compound & space group & system & functional & remark & result & measured \\
\hline
CMo3N5Nb3 & #99 & using the Ta3Nb3CN5 cell parameters & rev-vdW-DF2 & - & calculated bandgap energy 0.0 eV & - \\
AlBNP & #187 & - & CHGNet 0.3.0+D3(BJ) (machine-learned potential) & - & V/N 15 Å³ per atom & - \\
Cd4SSeTe2 & #25 & - & DFT-PBE & - & enthalpy of formation -0.4 eV atom⁻¹ & - \\
Ge3HfO8 & #10 & using the HfTi3O8 cell parameters & DFT-PBE & - & hole effective mass (harmonic mean over directions) 1.690 m_0 & - \\
AlIn7N8 & #111 & - & DFT-HSE06 & - & calculated bandgap energy 1.0 eV & - \\
CGe2O6 & #5 & -1.6% equibiaxial strain in (001) & PBE+D3(BJ) & - & calculated bandgap energy 3.8 eV & - \\
Cd4PbS4Se & #119 & +1.5% equibiaxial strain in (100) & DFT (LDA) & - & V/N 27 Å³ per atom & - \\
HfSSe3Sn & #156 & +2% equibiaxial strain in (0001) & PBE0 & - & calculated minimum direct energy gap 2.566 eV & - \\
Ga2InO6Y & #146 & - & MACE-MPA-0 (machine-learned potential) & - & elastic stiffness coefficient c44 57.10 GPa; Hill-averaged Poisson ratio 0.304; speed of sound (longitudinal, polycrystalline) 5.960 km/s; aggregate shear-wave velocity VS 3.163 km/s; elastic Debye temperature θD 463.3 K & - \\
MgAgHgSn & F-43m & - & DFT-PBEsol & - & N(E) within ~0.2 eV of EF 0.487 states/eV per atom; mean Fermi velocity ⟨vF⟩ 10.27 10⁵ m/s & - \\
Hf2S3Se5Zr2 & #156 & +1% equibiaxial strain in (0001) & PBE+D3(BJ) & - & V/N 24 Å³ per atom & - \\
Co3Zn2 & #166 & alternating spin-up and spin-down (11-20) planes & DFT-PBEsol & - & calculated bandgap energy 0.0 eV & - \\
CaS & #225 & using the SrS cell parameters & HSE06@PBE & - & calculated bandgap energy 3.9 eV & unstrained CaS (Fm-3m): band gap = 4.43 eV (roughly, an indirect gap between Γ and X, at an unstated temperature) \\
Mo3NbSe8 & #25 & - & DFT (LDA) & - & N(E) within ~0.4 eV of EF 0.277 states/eV per atom & - \\
N2SiZn & #156 & pressure: 6 GPa & GW (G0W0@PBE) & - & calculated bandgap energy 2.0 eV & - \\
N2OTi2 & #9 & - & HSEsol & - & calculated bandgap energy 2.5 eV & - \\
YInTe2Cl2 & - & sheet, +1.2% biaxial strain in its plane & revPBE & - & calculated bandgap energy 1.9 eV & - \\
YLuO3 & P63/mmc & - & DFT-HSE06 & - & calculated minimum direct energy gap 4.846 eV & - \\
Lu2ScAlO6 & I4/m & at 16 GPa & DFT-r2SCAN & - & V/N 10 Å³ per atom & - \\
Co2PdPtSi2 & #115 & uniaxial strain ε = +3% along [001] & PET-OMAD-S (machine-learned potential) & - & V/N 14 Å³ per atom & - \\
NaNbO3 & #161 & - & HSE06@PBE & - & calculated bandgap energy 4.7 eV & NaNbO3 (perovskite, Pbcm): band gap = 3.3 eV \\
L12 Pt3Mn & Pm-3m & - & DFT-PBEsol & - & N(E) within ~0.2 eV of EF 0.795 states/eV per atom; mean Fermi velocity ⟨vF⟩ 3.979 10⁵ m/s; spin polarization around the Fermi energy 28.20 %; largest on-site spin moment 3.683 Bohr magnetons & ordered moment = 3.6 μB (Cu3Au type, for Mn, 77 K, atomically ordered) \\
CaF4Hg & #65 & - & DFT-PBEsol & - & density 5.385 g/cm3; average nearest-neighbor distance 2.258 Å; lattice constant a 7.296 Å; lattice parameter b 7.396 Å; length of lattice vector c 3.620 Å; average distance from the Hg site to its 6 nearest neighbors 2.309 Å & - \\
ClCsF2Tl & #44 & - & DFT-PBE & without LO-TO splitting & highest-frequency Γ mode without LO–TO splitting 355 cm⁻¹ & - \\